{"compound": "TaRuCoPt", "space_group": "Pmmm", "method": "DFT (LDA)", "D(E) averaged from about 0.2 eV below to about 0.2 eV above E_F [states/eV per atom]": 0.722, "avg. Fermi velocity v_F [10⁵ m/s]": 3.682}
{"compound": "MgCuAgZn6", "space_group": "Cm", "system": "+1.5% equibiaxial strain in (010), other strain components zero", "method": "DFT-HSE06", "D(E) averaged from about 0.2 eV below to about 0.2 eV above E_F [states/eV per atom]": 0.225}
{"compound": "HfCrPd6", "space_group": "P4/mmm", "method": "DFT-r2SCAN", "magnetic moment per atom [Bohr magnetons per atom]": 0.42}
{"compound": "wurtzite magnesium telluride", "system": "[1-100], [11-20] shear strain component = +3.6%", "method": "HSE03", "calculated minimum direct band gap [eV]": 3.041, "hole conductivity effective mass (directional harmonic mean) [m_e]": 0.485, "measured": "unstrained MgTe (β, wurtzite, P63mc): band gap = 3.49 eV (direct)"}
{"compound": "TiVS2Se2", "space_group": "P-6m2", "method": "rVV10", "C13 [GPa]": 15.69, "C33 [GPa]": 48.48, "C44 [GPa]": 5.90, "highest spin moment of any atom [Bohr magnetons]": 0.841, "VRH Poisson's ratio": 0.316}
{"compound": "HfIrPd", "space_group": "Cmcm", "method": "DFT-HSE06", "lowest q = 0 optical phonon frequency ν_opt (minus sign if imaginary) [1/cm]": 28.08}
{"compound": "HfTaSnS6", "space_group": "Cm", "method": "r2SCAN+SOC", "D(E) averaged from about 0.2 eV below to about 0.2 eV above E_F [states/eV per atom]": 0.239}
{"compound": "Zr3Se2Te4", "space_group": "P-3m1", "system": "-0.75% biaxial strain in the (0001) plane", "method": "HSE06+D3(BJ)", "calculated band gap [eV]": 0.00}
{"compound": "Ti3VC2P2", "space_group": "P-3m1", "method": "r2SCAN+rVV10", "calculated band gap [eV]": 0.00}
{"compound": "Mn2Pd4InSn", "space_group": "R-3m", "system": "alternating spin-up and spin-down (10-10) planes", "method": "DFT-r2SCAN", "magnetic moment per atom [Bohr magnetons per atom]": 0.00}
{"compound": "InAl2P3", "space_group": "C2/m", "method": "DFT (LDA)", "calculated band gap [eV]": 0.48}
{"compound": "Cr5Rh", "space_group": "P4/mmm", "method": "LDA (VWN)", "remark": "doubtful", "magnetic moment per atom [Bohr magnetons per atom]": 0.43}
{"compound": "WReSeS3", "system": "nanosheet, uniaxial strain ε_xx = +2%, x ∥ shortest lattice vector", "method": "DFT-r2SCAN", "D(E) averaged from about 0.2 eV below to about 0.2 eV above E_F [states/eV per atom]": 0.545, "energy difference ΔE with respect to the unstrained lattice [meV atom⁻¹]": 1.980, "σ_2D (uniaxial, tensile positive) [N/m]": 0.738}
{"compound": "lanthanum disilicate", "space_group": "C2/m", "system": "at 10 GPa", "method": "G0W0+BSE", "remark": "doubtful", "lowest direct exciton binding energy [eV]": 0.821}
{"compound": "InScGe2O7", "space_group": "C2", "method": "MS1", "electron band mass [m_e]": 0.37}
{"compound": "As2S2Se", "space_group": "R-3m", "method": "r2SCAN+D3(BJ)", "heat of formation [eV atom⁻¹]": -0.09}
{"compound": "Bi5SiS5", "space_group": "C2/m", "method": "PET-OMat-S (machine-learned potential)", "heat of formation [eV atom⁻¹]": -0.10}
{"compound": "SbAs3Se2Te4", "space_group": "Pm", "method": "DFT (LDA)", "remark": "doubtful: the gap is so narrow that the bands may be crossed or inverted", "calculated band gap [eV]": 0.12}
{"compound": "MgHgSe2", "space_group": "I-42d", "method": "DFT-HSE06", "calculated band gap [eV]": 1.64}
{"compound": "Pb2SSe", "space_group": "P3m1", "method": "DFT-PBEsol", "calculated minimum direct band gap [eV]": 1.071, "measured": "PbS0.5Se0.5 (alloy, Fm-3m): band gap = 0.33 eV (300 K)"}
{"compound": "LaBiH2I4", "space_group": "C2/m", "method": "PET-OMat-S+D3(BJ) (machine-learned potential)", "average volume per atom [A^3/atom]": 28.1}
{"compound": "In2PSb", "space_group": "P-4m2", "system": "at 3 GPa", "method": "DFT (LDA)", "D(E) averaged from about 0.2 eV below to about 0.2 eV above E_F [states/eV per atom]": 0.377, "avg. Fermi velocity v_F [10⁵ m/s]": 10.09}
{"compound": "Heusler MnPd2In", "system": "+3% equibiaxial strain in (001), other strain components zero", "method": "HISS", "magnetic moment per atom [Bohr magnetons per atom]": 1.19}
{"compound": "Fe7Co3PdNi3", "space_group": "P4mm", "method": "PET-OMat-S (machine-learned potential)", "heat of formation [eV atom⁻¹]": -0.01}
{"compound": "Ir3Rh3Pt2Al8", "space_group": "C2/m", "method": "r2SCAN+SOC", "remark": "doubtful: it includes the strain energy of another functional's geometry", "energy relative to the Fmm2 ordering with 57% unlike pairs [meV atom⁻¹]": -5.415}
{"compound": "Y3Sb2Te", "space_group": "P-3m1", "method": "DFT-PBEsol", "lowest q = 0 optical phonon frequency ν_opt (minus sign if imaginary) [1/cm]": 82.92}
{"compound": "Lu4AsSb2Bi", "space_group": "P2/m", "method": "MACE-MPA-0 (machine-learned potential)", "remark": "without LO-TO splitting", "highest Γ-point phonon frequency [1/cm]": 155}
{"compound": "Hf3TiO8", "space_group": "P-4m2", "system": "same cell size and shape as Hf3ZrO8", "method": "DFT-r2SCAN", "electron band mass [m_e]": 1.41}
{"compound": "La4SnPbO10", "space_group": "P2/m", "system": "uniaxial strain ε = +4.5% along [010]", "method": "DFT-r2SCAN", "calculated band gap [eV]": 1.45}
{"compound": "BeCdGe2As4", "space_group": "I-42m", "method": "PET-MAD-S 1.6 (machine-learned potential)", "bulk modulus B_0 [GPa]": 65}
{"compound": "UPd2Ge2", "space_group": "I4/mmm", "method": "LDA (VWN)", "remark": "not the ground state", "calculated band gap [eV]": 0.00}
{"compound": "H5AsCl2", "space_group": "Imm2", "method": "SevenNet-l3i5+D3(BJ) (machine-learned potential)", "bulk modulus B_0 [GPa]": 10}